Simulation summary

## delafossite CuAlO2 [R-3m], -1% biaxial strain in the (0001) plane
LDA results
volume: 9.4 A^3/atom
observed: unstrained CuAlO2 (R-3m): volume 10.04 Å³/atom (diffraction)

## TaPd2 [Immm]
LDA results
density of states within about 0.2 eV of the Fermi energy: 0.578 states/eV per atom
average v_F: 5.415 10⁵ m/s

## NbPt [P63/mmc]
PBEsol results
ΔH_f: -0.10 eV atom⁻¹

## dolomite CaMgC2O6
PBEsol results
theoretical density: 2.882 g/cm3
mean distance to the closest neighbouring atom: 1.480 angstrom
lattice constant a: 4.818 angstrom
lattice parameter c: 15.85 angstrom
mean interatomic distance between calcium and its 6 nearest neighbouring atoms: 2.369 angstrom
mean interatomic distance between magnesium and its 6 nearest neighbouring atoms: 2.080 angstrom
observed: density 2.84 g/cm³ (dolomite, 298 K, approximate), a = 4.808, c = 16.022 Å (diffraction)

## Sc2GaN3 [I4/mmm]
GW (G₀W₀@PBE) results
calculated E_g: 1.34 eV

## GaAlAs2 [P3m1], +1.2% uniaxial strain along [0001]
PBEsol results
volume: 23.2 A^3/atom

## TiNbC [R3m]
optB88-vdW results
calculated E_g: 0.00 eV

## cubic Zr-W compound ZrW2 [Fd-3m], +1% (110) biaxial strain, out-of-plane dimension fixed
PBE results
density of states within about 0.2 eV of the Fermi energy: 0.466 states/eV per atom

## Ag [Fm-3m]
optB88-vdW results
density of states within about 0.4 eV of the Fermi energy: 0.298 states/eV per atom

## β-brass (CuZn) [Pm-3m], at 12 GPa
PBEsol results
lattice constant a: 2.839 angstrom
theoretical density: 9.354 g/cm3
mean distance to the closest neighbouring atom: 2.459 angstrom
shortest bond length from Zn to its first coordination sphere: 2.459 angstrom
first-shell Zn bond distance (max.): 2.459 angstrom
volumetric strain: -7.066 %
observed: CuZn (zhanghengite, Pm-3m) at ambient pressure: density 8.32 g/cm³ (calculated from X-ray cell); CuZn (β-brass, CsCl type, Pm-3m) at ambient pressure: a = 2.94 Å (298 K)

## Nb2CN [P4/mmm]
PBEsol results
C33: 703.5 GPa
C44: 146.1 GPa
ν_VRH: 0.257
isotropic aggregate V_P: 8.437 km/s
transverse sound velocity v_t of the polycrystalline aggregate: 4.826 km/s
θ_D from elastic constants: 723.5 K

## rock-salt ZrC, strained +3.38% in shear between [110] and [001]
PET-OMAD-S (machine-learned potential) results
strain energy per atom: 5.243 meV/atom
shear stress: 4.205 GPa